When the (101) Ti₃IrRh₂ surface (space group P4/mmm) (film 8.4 angstroms in thickness) is calculated with HISS, the theoretical band gap is 0.00 eV.
We ran GGA-PBEsol on CsSrBi (space group P4/nmm) (remark: without LO-TO splitting) and found that its highest zone-center phonon is 126 cm-1.
We ran HSE on an iridium dopant on a cobalt site (next to 4 Al and 4 Co) in Co₃Al (space group Fm3̄m) (1 in every 24 substituted) and found that its density of states within about 0.4 eV of the Fermi level is 0.400 states/eV per atom, its spin polarisation near the Fermi level is -44.56 %, its net spin moment of the cell is 41.7 μB and its largest spin moment on one atom is 2.330 μB.
When a neutral barium vacancy (13-fold site) in Ba₂SrMg (space group P4mm) (32-atom supercell, referenced to the pure elements) is calculated with rVV10 (remark: doubtful: it includes the strain energy of another functional's geometry), the formation energy is 1.37 eV.
When AuHS (space group Aem2) is calculated with PET-OMAD-S (machine-learned potential) (remark: doubtful: it includes the strain energy of another functional's geometry), the formation energy is -0.11 eV/atom.
We ran GGA-PBEsol on Ru₂NiCuAl₄ (space group Pmmm) and found that its volume is 12.8 Å³/atom.
We ran r²SCAN+SOC on a molybdenum dopant on a niobium site in ScNbAs (space group P4/nmm) (1 in every 8 substituted) and found that its density of states within about 0.4 eV of the Fermi level is 0.575 states/eV per atom.
We ran revTPSS on a carbon dopant on a nitrogen site (next to 6 Sc) in ZrSc₃N₄ (space group Pm3̄m) (1 in every 16 substituted) (remark: doubtful: it includes the strain energy of another functional's geometry) and found that its substitution energy is 2.74 eV.
We ran r²SCAN on the (100) surface of VPd5Au2 (space group I4/mmm) (7.9 Å film) (remark: doubtful) and found that its work function is 4.98 eV.
We ran r²SCAN0 on spinel GeCu₂O₄ and found that its theoretical widest gap near the Fermi level is 4.855 eV, its theoretical gap between filled and empty levels is 4.855 eV and its largest spin moment on one atom is 0.803 μB. Measurements on GeCu2O4 (I41/amd) find an ordered moment of 0.89 μB (for Cu, 2 K, neutron powder diffraction).
We ran WC on the (010) Hf₂ZrIrAu₂Al₃ surface (space group Amm2) (film 11.6 angstroms in thickness) (remark: doubtful: it includes the strain energy of another functional's geometry) and found that its surface energy is 2.08 J/m2.
We ran r²SCAN on a germanium dopant on a gallium site in Mg₂PtGaO₆ (space group R3) (1 in every 4 substituted) and found that its lattice constant a is 5.097 Å, its lattice constant c is 13.53 Å, its mean distance from the doped site to its 6 nearest neighbours is 1.930 Å and its change in volume per atom is -0.509 %.
When RbZnInAs₂ (space group C2/m) is calculated with HSE, the shortest distance between two atoms is 2.546 Å.
When the (112̄0) Cd₄SnS₄Se surface (space group R3m) (film 3.9 angstroms in thickness) is calculated with r²SCAN, the electron affinity is 3.56 eV.
When an ultrathin sheet of VSnPtS₆ (space group Cm) (1L) is calculated with HSE06+D3(BJ), the magnetic moment is 0.11 μB/atom.
We ran r²SCAN on AgCd₂TlS₄ (space group I4̄2m) and found that its shear modulus (Hill average) is 14.56 GPa, its Young's modulus (Hill average) is 40.28 GPa, its elastic constant C11 is 68.52 GPa, its elastic constant C12 is 53.02 GPa, its elastic constant C13 is 52.09 GPa and its elastic constant C33 is 67.34 GPa.
We ran r²SCAN on the (110) K₃In₂Br₅ surface (space group I4/mmm) (film 9.8 angstroms in thickness) and found that its ionization potential is 4.68 eV.
When NaPrS₂ (space group R3̄m) is calculated with r²SCAN+rVV10, the magnetic moment is 0.50 μB/atom.
When a lanthanum dopant on a titanium site (6-fold site) in epsilon-TiO (1 in every 18 substituted) is calculated with GGA-PBEsol, the lattice constant a is 5.025 Å, the lattice constant c is 2.902 Å, the mean distance from the doped site to its 6 nearest neighbours is 2.316 Å and the change in volume per atom is 5.095 %.
We ran GGA-PBEsol on a neutral Sb vacancy in Ti2TaSb (space group P42/mmc) (32-atom cell, from the pure elements) and found that its formation energy is 4.82 eV.
When the (112̄0) RaCd₂Sb₂ surface (space group P3̄m1) (film 12.0 angstroms in thickness) is calculated with GGA-PBEsol, the surface energy is 0.46 J/m2.
When a neutral magnesium vacancy (5-fold site) in CaMg₄Rh (space group Pmma) (24-atom supercell, referenced to the pure elements) is calculated with PET-OMAD-S (machine-learned potential), the formation energy is 1.46 eV.
We ran PET-OMat-S (machine-learned potential) on Sr substituting for Ba (12-fold site) in Ba4As (space group R-3m) (1 in 28) and found that its substitution energy is -0.07 eV.
We ran TM on Ti substituting for V (site 2 of 2) in V2WMoSi8 (space group P2/m) (1 in 4) and found that its density of states within about 0.4 eV of the Fermi level is 0.320 states/eV per atom.